Compound; Symmetry; Case; Functional; Remark; Result; lab value
MgAg₂GeS₄; I-4; (100) facet, 14.1 Å thin film; r2SCAN meta-GGA; -; ionization potential (IP) 6.28 eV; -
Fe₄AsPO₁₁; P1; -; TM; not the ground state; net spin moment 1.06 Bohr magnetons per atom; -
CaV₂O₅; Pmmn; Nb_V center, Nb doping level: 25%; DFT (PBEsol); "not the ground state; doubtful: the moment doesn't fit the electron count, so bands are partly filled on this k-mesh"; "calculated largest energy gap near the Fermi level 2.154 eV; calculated gap between the highest occupied and lowest unoccupied levels 0.000 eV"; -
Cd₆SSe₃Te₂; Pm; Bi_Te center (site 1 of 2), 1 out of 8; BEEF-vdW; doubtful; "net μ_spin per cell 0.450 Bohr magnetons; maximum local spin moment 0.076 Bohr magnetons"; -
Zr4O4Te3S; I4mm; -; HSE06+D3; doubtful: the cell and its end members may not have kept one structure; ΔE_mix vs. P4/nmm ZrOTe and P4/nmm ZrOS 32.45 meV/atom; -
Mg₁₅AgSi₈; Cm; -; WC; -; near-Fermi-level density of states (DOS, window half-width ≈ 0.4 eV) 0.254 states/eV per atom; -
Zr3CN; Imm2; -; AM05; -; calculated band-gap energy 0.00 eV; -
TiVAl2; I4/mmm; (100) surface, 7.7 Å film; HSE06 hybrid DFT; -; vacuum work function 4.25 eV; -
Ba₂AuSb; P4/mmm; Ca_Ba center, 1 out of 16; HSE06 hybrid DFT; -; substitution energy 0.40 eV; -
Rh₃Cu; I4/mmm; Vac_Cu⁰ center, supercell of 32 atoms; DFT (PBEsol); -; near-Fermi-level density of states (DOS, window half-width ≈ 0.4 eV) 1.218 states/eV per atom; -
TiW₂; I4/mmm; (001) facet, 19.0 Å thin film; MVS; -; near-Fermi-level density of states (DOS, window half-width ≈ 0.2 eV) 0.920 states/eV per atom; -
Zr₂PdNi₃Al₂; P3m1; Vac_Zr⁰ center (next to 6 Al, 7 Ni and 1 Pd), 32-atom supercell, elemental reference states; r2SCAN meta-GGA; -; E_f 4.54 eV; -
Sc₂PbZrO₆; R3; Zr_Sc⁰ center (site 1 of 2), 70-atom supercell, elemental reference states; DFT (PBEsol); -; E_f 1.51 eV; -
Na₂LaYS₄; P2/m; -; HSE06 hybrid DFT; -; calculated band-gap energy 3.30 eV; -
Mg₂ScZn; I4/mmm; (100) facet, 9.0 Å thin film; r2SCAN+D3(BJ); -; calculated band-gap energy 0.00 eV; -
Sr₃Zn₂Al₇; C2/m; Vac_Al⁰ center (7-fold site), 36-atom supercell, elemental reference states; DFT (PBEsol); -; E_f 1.35 eV; -
Ti₂W₂C₃; C2/m; (001) facet, 10.3 Å thin film; r2SCAN meta-GGA; -; γ_surf 2.77 J m⁻²; -
Fe₂CoNi₃; Cmmm; (010) facet, 15.7 Å thin film; r2SCAN meta-GGA; -; net spin moment 1.67 Bohr magnetons per atom; -
Sb₆S₄Se₂Te₃; Cm; -; rVV10; -; mean atomic volume 29.0 A^3/atom; -
La₂Ni₂Ga; Cmmm; -; PET-OMat-S (machine-learned potential); -; lowest zone-centre optic mode frequency (negative when imaginary) 66.46 cm^-1; -
In6AlSb7; Cm; Sn substituting for In (site 4 of 6), 1 in 18; r2SCAN meta-GGA; -; "a 7.982 Å; lattice constant b 4.612 Å; c-axis lattice parameter 26.46 Å; avg. dopant–NN distance (4 neighbors) 2.875 Å; relative change in volume per atom 0.823 %"; -
Sc₄IrAl₃; Pmmm; Vac_Sc⁰ center (next to 6 Al, 2 Ir and 6 Sc), supercell of 32 atoms; DFT (PBEsol); -; near-Fermi-level density of states (DOS, window half-width ≈ 0.4 eV) 0.482 states/eV per atom; -
Ru3CoAgAl5; Cm; neutral Ru vacancy (next to 1 Ag, 7 Al, 2 Co and 4 Ru), 30-atom cell, from the pure elements; DFT (PBEsol); -; E_f 1.85 eV; -
BaScP2O8; P-3m1; neutral Ba interstitial, 36-atom cell; r2SCAN meta-GGA; -; near-Fermi-level density of states (DOS, window half-width ≈ 0.4 eV) 0.505 states/eV per atom; -
In5P4Sb; -; (010) film, about 11 Å thick ({110} on the underlying cubic axes); DFT-LDA; -; CBM depth below vacuum 4.48 eV; -
Mg₅In₂Sn₂; C2/m; (001) facet, 18.5 Å thin film; HSE06 hybrid DFT; -; vacuum work function 3.66 eV; -
Bi₂SeO₆; Ccce; -; HSE06 hybrid DFT; -; "a 5.718 Å; lattice constant b 15.22 Å; c-axis lattice parameter 5.737 Å; density 7.885 g cm⁻³; mean NN distance 1.941 Å; minimum interatomic distance 1.645 Å"; -
In₃GaN₂As₂; Amm2; -; DFT-LDA; -; near-Fermi-level density of states (DOS, window half-width ≈ 0.4 eV) 0.165 states/eV per atom; -
cubic Li₂S; -; -; SevenNet-l3i5 (machine-learned potential); -; mean atomic volume 15.6 A^3/atom; volume 15.62 Å³/atom (diffraction)
HfTiGe2O8; Pm; -; HSE06 hybrid DFT; -; "calculated largest energy gap near the Fermi level 3.613 eV; calculated gap between the highest occupied and lowest unoccupied levels 3.613 eV"; -
TiNb₂Cu; P4mm; -; DFT (PBEsol); -; near-Fermi-level density of states (DOS, window half-width ≈ 0.4 eV) 1.000 states/eV per atom; -
TbAgCu₄; F-43m; Pt_Ag center, 1 out of 4; r2SCAN meta-GGA; -; "near-Fermi-level density of states (DOS, window half-width ≈ 0.4 eV) 0.838 states/eV per atom; spin polarisation of the electronic states near the Fermi level -46.71 %; net μ_spin per cell 25.25 Bohr magnetons; maximum local spin moment 6.078 Bohr magnetons"; -